First-principles data

crystal & symmetry & case & theory & remark & result & lab value \\
\hline
CoLi$_{6}$Pb$_{2}$ & No. 189 & - & PET-OMat-S (machine-learned potential) & - & lowest Γ-point phonon frequency excluding acoustic modes (imaginary reported as negative) -53.99 cm⁻¹ & - \\
Al$_{4}$Ni & No. 12 & at 10 GPa & DFT (LDA) & - & cell volume per atom 13.1 Å³ per atom & - \\
CdCl2-type NiCl2 & R-3m & at 1.5 GPa & PET-OMat-S+D3(BJ) (machine-learned potential) & without LO-TO splitting & highest Γ-point phonon frequency 270 cm⁻¹ & - \\
HfSe$_{4}$Sn & - & two-dimensional (2D) nanosheet & DFT-PBEsol & - & WF 5.76 eV & - \\
S$_{3}$SeVW & No. 156 & - & PBE+D3(BJ) & - & electronic density of states near the Fermi level (within about 0.4 eV) 0.293 states/eV per atom; DOS spin polarization near E$_{F}$ -13.42 %; maximum local spin moment 0.709 μ_B & - \\
scheelite-type AgO$_{4}$Re & - & - & DFT-r2SCAN & - & Hill-averaged shear modulus G$_{H}$ 12.74 GPa; VRH Young's modulus 35.12 GPa; elastic stiffness coefficient c$_{11}$ 66.84 GPa; elastic stiffness coefficient c$_{12}$ 31.61 GPa; elastic stiffness coefficient c$_{13}$ 42.68 GPa & - \\
Co$_{2}$RuSi$_{6}$ & No. 164 & (11$\bar{2}$0) in-plane biaxial strain of +2%, no out-of-plane cell relaxation & DFT (LDA) & - & electronic density of states near the Fermi level (within about 0.2 eV) 0.369 states/eV per atom; mean in-plane stress (negative in compression) 8.047 GPa & - \\
PdSe$_{4}$Zr & No. 10 & uniaxial [001] strain of +2.4% & DFT (LDA) & - & cell volume per atom 21.5 Å³ per atom & - \\
S$_{2}$V & No. 164 & - & rev-vdW-DF2 & without LO-TO splitting & highest Γ-point phonon frequency 430 cm⁻¹ & highest zone-centre phonon 390 cm⁻¹ (powder, 5 K, far-infrared absorption in a CsI pellet) \\
AgCuSn & No. 139 & - & DFT-PBE & - & enthalpy of formation 0.04 eV atom⁻¹ & - \\
C$_{2}$Ge$_{8}$SiSn & No. 8 & -1.6% (010) biaxial strain & DFT-PBEsol & - & longest Si bond length in the first coordination shell 1.877 angstrom; lattice strain Δd/d$_{0}$ of the (010) planes 0.968 % & - \\
ordered In$_{0.75}$Ga$_{0.25}$N & No. 156 & -2% (0001) biaxial strain & CHGNet 0.3.0 (machine-learned potential) & - & cell volume per atom 14.6 Å³ per atom & - \\